Simulation summary

formula; space group; method; result; lab value
C10H9NO3; P-1; r2SCAN+rVV10; "electrons per atom (filled shells, C 2p) 2.6; band centre from the valence band top (filled shells, C 2p) -4.60 eV; electrons per atom (filled shells, H 1s) 0.6; band centre from the valence band top (filled shells, H 1s) -5.22 eV; electrons per atom (filled shells, O 2p) 4.5; band centre from the valence band top (filled shells, O 2p) -3.37 eV"; -
C4H12CuN10O8; P21/c; r2SCAN+rVV10; volume 8.9 Å³ per atom; volume 9.42 Å³/atom (296 K, diffraction)
Ca3Pd3Sn; Cmcm; r²SCAN; volume 23.3 Å³ per atom; -
Zr5Ru4Pd; P4/mmm; r²SCAN; volume 17.6 Å³ per atom; -
AuSn4; I41/a; r²SCAN; "interband ε2 (0.5 eV) 120; interband ε2 (0.75 eV) 98; interband ε2 (1 eV) 88; interband ε2 (1.25 eV) 54; interband ε2 (1.5 eV) 42; interband ε2 (2 eV) 25"; -
Y6Ge2AsTe3; C2/m; r2SCAN+rVV10; volume 27.1 Å³ per atom; -
Ba3Cr2PuO9; P-3m1; r2SCAN+U shifted to the HSE06 gap; "refractive index at long wavelengths 2.33; electronic permittivity 5.45; refractive index at 589 nm 2.58; birefringence at long wavelengths 0.071; birefringence at 589 nm 0.164; onset of direct absorption at 1 per μm 2.31 eV"; -
Pd3Cu2Au3; Immm; r²SCAN; states at the Fermi level 0.26 per eV per atom; -
LaYGaSn; Amm2; r²SCAN; calculated band gap with spin-orbit coupling 0.00 eV; -
Nb3Au2; I4/mmm; r²SCAN; "nearest neighbours (Au–Au) 2.83 Å; nearest neighbours (Nb–Nb) 2.83 Å"; -
LaNiRhP2; P4/nmm; r²SCAN; "shear modulus 80.0 GPa; Young's modulus 204 GPa; Poisson ratio 0.27; density 7.51 g/cm³; hydrostatic bulk modulus 151 GPa; universal anisotropy index 0.26"; -
TiTa(PO4)3; R3c; r²SCAN; "electron mass (in the ab plane) 8.4 m_e; electron mass (along c) 6.8 m_e"; -